DFT results

compound  space group  system  functional  remark  result  experimental value
Ga1 S2 Sb1 Te1  Imm2  -  r²SCAN  -  a-axis lattice constant 7.263 Å; unit-cell parameter b 8.891 Å; unit-cell parameter c 9.609 Å; ρ 4.102 g/cc; average nearest-neighbor distance 2.441 Å  -
Al2 O6 Sr1 Zr1  R32  -  GGA-PBEsol  doubtful  average electron effective mass 1.65 m0  -
Au7 Bi3 In3 Sn2  P3m1  -1% biaxial strain in the (0001) plane  PET-MAD-S 1.6 (machine-learned potential)  -  strain energy 0.357 meV atom⁻¹; average in-plane stress (tensile positive) -0.236 GPa  -
berlinite AlPO4  P3221  at 15 GPa  GGA-PBE  -  harmonic mean of the directional hole effective masses 3.476 m0  -
Bi1 Mn1 Pd1 Sb1  P3m1  -  PET-OMat-S (machine-learned potential)  -  formation energy -0.12 eV atom⁻¹  -
K1 Na2 S3  Amm2  +2.25% uniaxial strain along [100]  PET-OMAD-S (machine-learned potential)  -  strain energy 1.101 meV atom⁻¹; uniaxial normal stress (compression negative) 0.622 GPa  -
Pt1 Si4 Ti3  Pm  -1% biaxial strain in the (001) plane  GGA-PBEsol  -  mean atomic volume 14.4 A^3/atom  -
Mn1 P1 S3  C2/m  +1% biaxial strain in the (001) plane  DFT-LDA  -  maximum local spin moment 3.874 μB; strain energy 1.353 meV atom⁻¹; average in-plane stress (tensile positive) 1.436 GPa  unstrained Mn1 P1 S3 (monoclinic layered, antiferromagnetic, C2/m): ordered moment = 4.43 μB (for Mn, neutron powder diffraction)
Ni1 Pt1 Si2  Pmc21  +2.4% biaxial strain in the (010) plane, other dimensions held  GGA-PBE  doubtful: the average over energy may be far from the value at the Fermi level itself, and can even change the other way  density of states within about 0.4 eV of the Fermi energy 0.301 states/eV per atom  -
ordered Zr0.75Ti0.25S2  Amm2  -  HSE06+D3(BJ)-ATM  -  calculated lowest direct bandgap 1.329 eV  -
B1 N1  Fmm2  +2.4% uniaxial strain along [100]  rev-vdW-DF2  -  harmonic mean of the directional hole effective masses 0.946 m0; strain energy 12.74 meV atom⁻¹; uniaxial normal stress (compression negative) 18.97 GPa  -
As1 Ca3 Sb1  Pm-3m  +2.4% uniaxial strain along [110]  rSCAN  -  calculated band-gap energy 0.76 eV  -